Simulation summary

| crystal | symmetry | case | functional | remark | result | measured |
|---|---|---|---|---|---|---|
| orthorhombic As2GeSTe3 | Imm2, orthorhombic | at 1 GPa | PBE | - | longest distance from S to its first shell of neighbours 2.335 Å; change in volume -2.693 % | - |
| monoclinic Be2Na2O3 | P21/c, monoclinic | - | r2SCAN | without LO-TO splitting | top optical phonon 840 cm⁻¹ | - |
| SrBr2 | P42/mnm | - | RPBE | - | calculated smallest direct gap 4.764 eV | - |
| rhombohedral C5Si4Ti | R3m, rhombohedral | - | GFN1-xTB (tight binding) | - | calculated band gap 0.45 eV | - |
| tetragonal Ba2O6SnZr | P4/mmm, tetragonal | -1.5% uniaxial strain along [001] | PBEsol | - | mean transverse strain 0.348 % | - |
| PtS4Se4Sn2Zr | - | 2D slab, +3% uniaxial strain in its plane, at right angles to a shortest lattice vector | r2SCAN | - | ionization potential 6.23 eV | - |
| rhombohedral B2HfTi | R-3m, rhombohedral | - | PBE | - | volume 12.9 Å³ per atom | - |
| orthorhombic Co3Fe4Ni | Cmmm, orthorhombic | +1.5% uniaxial strain along [010] | MEAM (force field) | - | volume 11.6 Å³ per atom | - |
| CoCu3 | R-3m | - | PBE | - | net moment 0.41 μB per atom | - |
| monoclinic RuS4V | P21/c, monoclinic | at 5 GPa | WC | - | density of states within about 0.4 eV of the Fermi level 0.305 states/eV per atom; spin polarisation near the Fermi level 7.95 %; largest spin moment on one atom 2.169 μB | - |
| orthorhombic MoSe8W3 | Imm2, orthorhombic | +1.6% biaxial strain in the (010) plane, other dimensions held | PBE+D3(BJ) | - | mean distance to the nearest neighbour 2.544 Å; shortest distance from W to its first shell of neighbours 2.539 Å; longest distance from W to its first shell of neighbours 2.547 Å | - |
| monoclinic HfSSe | P2/m, monoclinic | - | GW (G0W0 from LDA) | - | calculated smallest direct gap 1.199 eV | - |
| bcc Fe | Im-3m, cubic | - | r2SCAN | - | net moment 2.68 μB per atom | saturation moment per atom 2.221 μB (0 K) |
| tetragonal In5N2Sb3 | I-4m2, tetragonal | +1.6% biaxial strain in the (001) plane | PBE | - | calculated band gap 0.00 eV | - |
| rhombohedral AsBrK2Li2 | R3m, rhombohedral | at 1 GPa | PBEsol | - | calculated band gap 0.31 eV | - |
| Ga3AlAs4 | Amm2 | -4.5% uniaxial strain along [001], other dimensions held | GFN1-xTB (tight binding) | - | energy relative to the unstrained cell 12.92 meV/atom; uniaxial stress, positive in tension -4.045 GPa | - |
| Cu | Fm-3m | - | r2SCAN | - | density of states within about 0.2 eV of the Fermi level 0.285 states/eV per atom; mean Fermi velocity 11.42 10⁵ m/s; shear modulus (Hill average) 57.65 GPa; Young's modulus (Hill average) 154.8 GPa; elastic constant C11 201.9 GPa; elastic constant C12 144.6 GPa | shear modulus 48.3 GPa (293 K, isotropic aggregate), Young's modulus 125 GPa (annealed), C11 170 GPa (fcc, single crystal, listed beside 0 K calculations), C12 121 GPa (fcc, single crystal, 298 K) |
| tetragonal C5Si3Ta2 | I-4m2, tetragonal | - | PET-OMAD-S (machine-learned potential) | - | volume 11.8 Å³ per atom | - |
| orthorhombic GeSiTi | F222, orthorhombic | -3% uniaxial strain along [001] | PBE | - | lattice constant a 4.984 Å; lattice constant b 8.496 Å; lattice constant c 8.439 Å; density 5.524 g/cm³; mean distance to the nearest neighbour 2.549 Å; shortest distance from Si to its first shell of neighbours 2.546 Å | - |
| tetragonal Hf3O8Zr | P-42m, tetragonal | -2% uniaxial strain along [001] | PBEsol | - | lattice constant a 5.047 Å; lattice constant c 5.053 Å; density 9.736 g/cm³; mean distance to the nearest neighbour 2.056 Å; shortest distance from Hf to its first shell of neighbours 2.040 Å; longest distance from Hf to its first shell of neighbours 2.063 Å | - |
| Fe3Co4Ni2Ge3 | P-3m1 | - | PET-OMat-S (machine-learned potential) | - | elastic constant C44 26.95 GPa; Poisson's ratio (Hill average) 0.420; longitudinal speed of sound in a polycrystal 4.760 km/s; transverse speed of sound in a polycrystal 1.769 km/s; elastic Debye temperature 262.3 K | - |
| wurtzite HgS | - | -3.6% uniaxial strain along [11-20] | Stillinger-Weber (force field) | without LO-TO splitting | top optical phonon 354 cm⁻¹ | unstrained HgS (P3121): highest zone-centre phonon 342 cm⁻¹ (Raman and infrared spectroscopy) |
| tetragonal BaCaO6Ti2 | P4/mmm, tetragonal | - | CHGNet 0.3.0 (machine-learned potential) | - | volume 12.4 Å³ per atom | - |
| tetragonal Ni2PrSi2 | I4/mmm, tetragonal | - | PET-OMat-S (machine-learned potential) | - | volume 16.0 Å³ per atom | volume 15.72 Å³/atom (diffraction) |